{"formula": "Li2TeO4", "sg": "P4122", "xc": "r²SCAN", "density [g/cm³]": 4.51, "energy above competing phases [meV/atom]": -51, "cohesive energy [eV/atom]": 4.08, "experiment": "density = 4.48 g/cm³ (tetragonal, distorted inverse spinel, measured density)"}
{"formula": "MgCu2O4", "sg": "No. 88", "xc": "DD-r²SCANH with spin-orbit coupling", "theoretical band gap [eV]": 1.84}
{"formula": "MnBiO5", "sg": "No. 15", "xc": "r²SCAN+rVV10", "density [g/cm³]": 5.73, "energy above competing phases [meV/atom]": 178, "cohesive energy [eV/atom]": 4.16}
{"formula": "HfTh3O8(41-1) surface", "sg": "No. 14", "xc": "r²SCAN", "ionization potential [eV]": 6.11}
{"formula": "CaSb2Br2", "sg": "No. 164", "xc": "vdW-DF3-opt2", "energy of formation [eV per atom]": -1.20}
{"formula": "BiAsTe3", "sg": "P21/m", "xc": "r²SCAN+rVV10", "energy of formation [eV per atom]": -0.08}
{"formula": "CuGd3O6", "sg": "No. 2", "xc": "r²SCAN", "shear modulus [GPa]": 59, "Young's modulus [GPa]": 155}
{"formula": "Pd3Ni3Mo2W(001) surface", "sg": "No. 59", "case": "spin polarisation off", "xc": "r²SCAN", "surface energy [J/m²]": 2.13}
{"formula": "MgCs4S3", "sg": "No. 2", "xc": "r²SCAN+rVV10", "energy of formation [eV per atom]": -1.39}
{"formula": "Hf4Bi4Ba3K4RbO24", "sg": "No. 215", "case": "neutral V_O", "xc": "r²SCAN", "change of the net moment by a vacancy [μB]": 0.00}
{"formula": "PbLa2Se4", "sg": "I-42d", "xc": "r²SCAN+rVV10", "volume [Å³ per atom]": 27.0}
{"formula": "AlCu(210) surface", "sg": "No. 198", "xc": "r²SCAN", "adsorption energy of Cl by r2SCAN [eV]": -1.26}
{"formula": "SnZr2CoTe2", "sg": "No. 115", "xc": "r²SCAN", "density [g/cm³]": 7.57, "cohesive energy [eV/atom]": 4.53, "states at Fermi level [per eV per atom]": 0.348}
{"formula": "molybdic oxide(001) surface", "sg": "No. 19", "xc": "the study of adsorption in HSE06+D4 (starting from r²SCAN's structures)", "adsorption energy of H by HSE06+D4 [eV]": -1.09}
{"formula": "Re2W5O22", "sg": "No. 2", "xc": "r²SCAN+U+rVV10", "volume [Å³ per atom]": 13.5}
{"formula": "W6TeI10", "sg": "R32", "xc": "r²SCAN+rVV10", "volume [Å³ per atom]": 34.8}
{"formula": "Na3ON3", "sg": "No. 127", "xc": "G0W0 with the Bethe-Salpeter equation (from r²SCAN)", "energy of the lowest direct exciton by G0W0 and the Bethe-Salpeter equation [eV]": 3.41, "theoretical binding energy of the exciton that the optical gap counts [eV]": 0.99}
{"formula": "ZnMg3O4", "sg": "No. 51", "xc": "HSE06 with spin-orbit coupling where it matters, at 300 K", "density-of-states mass of the electrons in HSE06 [mₑ]": 0.34}
{"formula": "AlGaGe5O13", "sg": "No. 2", "xc": "r²SCAN+rVV10", "shear modulus [GPa]": 134, "Young's modulus [GPa]": 339}
{"formula": "Ti2CrO5", "sg": "No. 2", "xc": "r²SCAN+U", "volume [Å³ per atom]": 10.6, "experiment": "Ti2CrO5 (C2/c): volume = 10.37 Å³/atom (diffraction)"}
{"formula": "Ta2FeN3", "sg": "No. 194", "xc": "r²SCAN", "shear modulus [GPa]": 185, "Young's modulus [GPa]": 463}
{"formula": "Co2O3", "sg": "R-3c", "xc": "r²SCAN", "bulk modulus [GPa]": 282}
{"formula": "MgGa3OS4Cl", "sg": "P-3m1", "xc": "HSE06", "theoretical least direct gap [eV]": 2.50}
{"formula": "PaTh3C4", "sg": "No. 166", "xc": "r²SCAN+rVV10", "volume [Å³ per atom]": 18.5}
{"formula": "LaIn3Te6", "sg": "P4/ncc", "xc": "HSE06", "theoretical least direct gap [eV]": 1.43, "theoretical band gap with spin-orbit coupling [eV]": 1.19}
{"formula": "tungstic oxide", "sg": "No. 9", "xc": "r²SCAN+U", "energy of formation [eV per atom]": -2.17, "experiment": "WO3 (P21/c): formation enthalpy = -842.9 kJ/mol"}
{"formula": "SnHfPtSr3O9", "sg": "No. 14", "xc": "r²SCAN", "volume [Å³ per atom]": 13.1}
{"formula": "Sn3Al3Pd8Hf6", "sg": "No. 115", "xc": "the RPA on formation and cohesion (on r²SCAN's orbitals)", "cohesive energy by the RPA [eV per atom]": 5.07}
{"formula": "WNa5SbSe8", "sg": "No. 81", "xc": "r²SCAN+rVV10", "energy of formation [eV per atom]": -0.82}
{"formula": "LaCsTe2", "sg": "No. 63", "xc": "r²SCAN+rVV10", "shear modulus [GPa]": 14, "Young's modulus [GPa]": 37}
{"formula": "Sc2Au3LuO6", "sg": "No. 193", "xc": "r²SCAN", "energy of formation [eV per atom]": -2.42}
{"formula": "Li2ZnSe2", "sg": "P-4m2", "xc": "r²SCAN+rVV10", "density [g/cm³]": 4.05, "energy above competing phases [meV/atom]": 38, "cohesive energy [eV/atom]": 3.21}